SrPb2Sn3Se9 (C2, No. 5) by PBEsol → energy of formation -0.47 eV per atom
PtBr2I2 (C2/m, No. 12), selenium-on-bromine substitution, on 1 of 10 sublattice sites by rVV10 → net spin moment of the cell 1.062 μB, largest spin moment on one atom 0.511 μB
SrTiSn3 (P63/mmc, No. 194), (11-20) face, 10.4-Å-thick slab by HSE06 (remark: doubtful: it includes the strain energy of another functional's geometry) → surface energy 1.02 J/m²
La3Co3Sb (P63/m, No. 176) by r²SCAN (remark: doubtful) → volume 24.9 Å³ per atom
YNi2CuGa4 (R-3m, No. 166), (10-10) face, 3.5-Å-thick slab by r²SCAN → density of states within about 0.2 eV of the Fermi level 0.581 states/eV per atom
LiYbO2, (001) thin film, about 7 Å thick, with erbium in place of the outermost ytterbium by PBEsol (remark: doubtful) → net moment 0.58 μB per atom
Sc5Co2 (C2/c, No. 15), (110) face, 10.8-Å-thick slab by r²SCAN → work function 3.13 eV
Ti2NiPtGe2 (P-4m2, No. 115) by PBEsol → bulk modulus 163 GPa
Mg3Zn5S5Se3 (Pm, No. 6), copper-on-zinc substitution (site 4 of 5), on 1 of 10 sublattice sites by BLYP (remark: doubtful: the moment doesn't fit the electron count, so bands are partly filled on this k-mesh) → calculated widest gap near the Fermi level 1.711 eV, calculated gap between filled and empty levels 0.000 eV
In4GaP4Sb (Imm2, No. 44), (010) face, 8.4-Å-thick slab by HSE06 (remark: doubtful: it includes the strain energy of another functional's geometry) → surface energy 0.57 J/m²
AlBN2 (P-4m2, No. 115), (100) face, 9.8-Å-thick slab by HSE06 → mean distance to the nearest neighbour 1.653 Å, distance between the film's outermost nuclei 8.758 Å, shortest distance between two atoms 1.481 Å
KHS (R3m), Sr substituting for K, 1 in 12 by LDA (remark: doubtful: it includes the strain energy of another functional's geometry) → substitution energy 0.10 eV
BaSrNi2O6 (P-6m2, No. 187) by TM (remark: doubtful: the cell and its end members may not have kept one structure) → energy of mixing from BaNiO3 and SrNiO3 in the P63/mmc structure 11.12 meV/atom
Fr4K2ICl5 (P-3m1, No. 164) by HSE06 → energy of formation -1.94 eV per atom
BaNb2O6 (C2/m, No. 12), (010) face, 7.8-Å-thick slab by HISS → calculated smallest direct gap 5.979 eV [lab value: bulk BaNb2O6 (C2221): band gap 3.84 eV (powder, diffuse reflectance)]
Nb12BiSb3 (Fm-3, No. 202) by r²SCAN → density 9.439 g/cm³, mean distance to the nearest neighbour 2.716 Å, lattice constant a 10.59 Å, mean distance from Bi to its 12 nearest neighbours 2.987 Å, mean distance from Sb to its 12 nearest neighbours 2.952 Å
Zr2AlN (R-3m), (11-20) surface, 9.6 Å film by r2SCAN+rVV10 → surface energy 2.11 J/m²
Hf2V2C3 (C2/m, No. 12) by SevenNet-l3i5 (machine-learned potential) → bulk modulus 210 GPa
CaO2 (Immm), (001) surface, 9.1 Å film by r²SCAN → electron affinity 1.73 eV
LiLuS2 (R-3m, No. 166), neutral sulfur monovacancy, 28-atom supercell, elemental reference states by HSE06 (remark: doubtful: it includes the strain energy of another functional's geometry) → defect formation energy 4.85 eV
SrLaCu2Sb2 (P-3m1, No. 164), calcium-on-lanthanum substitution, on 1 of 4 sublattice sites by PBEsol → density of states within about 0.4 eV of the Fermi level 0.388 states/eV per atom
VTaO4 (I41md, No. 109), hafnium-on-tantalum substitution, on 1 of 6 sublattice sites by PBEsol → density of states within about 0.4 eV of the Fermi level 0.348 states/eV per atom, spin polarisation near the Fermi level 96.11 %, net spin moment of the cell 11 μB, largest spin moment on one atom 1.501 μB
ZrRhAs (Pnma), (010) surface, 7.8 Å film by r2SCAN+D3(BJ)+SOC → calculated band gap 0.00 eV
Pb3CdS2Se2 (R-3m, No. 166), (11-20) face, 4.2-Å-thick slab by PET-MAD-S 1.6 (machine-learned potential) → surface energy 0.20 J/m²
MoWPt4Si6 (Pm, No. 6) by revTPSS → calculated band gap 0.00 eV
Hf2InN (P63/mmc), neutral Hf-on-In antisite, 32-atom cell, from the pure elements by r2SCAN+SOC (remark: doubtful: it includes the strain energy of another functional's geometry) → defect formation energy 0.67 eV
Sr2Ni3, (100) thin film, about 8 Å thick, with europium in place of the outermost strontium by HSE06 (remark: doubtful: the cells may be in different spin or electronic states, so their differences needn't come from the stated change) → work function 2.66 eV
ordered Hg0.6Zn0.4Te (Imm2, No. 44), (100) face, 6.7-Å-thick slab by r2SCAN+D4 → ionization potential 5.24 eV
Y5AgZn2 (Fmmm) by r²SCAN → density of states within about 0.4 eV of the Fermi level 1.042 states/eV per atom
Zr3NbC2N2 (R-3m, No. 166) by r²SCAN → density of states within about 0.2 eV of the Fermi level 0.307 states/eV per atom
RbNa2SbO4 (I-42m, No. 121) by MACE-MPA-0 (machine-learned potential) → elastic constant C44 19.55 GPa, Poisson's ratio (Hill average) 0.293, longitudinal speed of sound in a polycrystal 3.949 km/s, transverse speed of sound in a polycrystal 2.137 km/s, elastic Debye temperature 271.4 K
Sr3Ta2TiO9 (P-3m1, No. 164) by HSE06 → density of states within about 0.4 eV of the Fermi level 0.200 states/eV per atom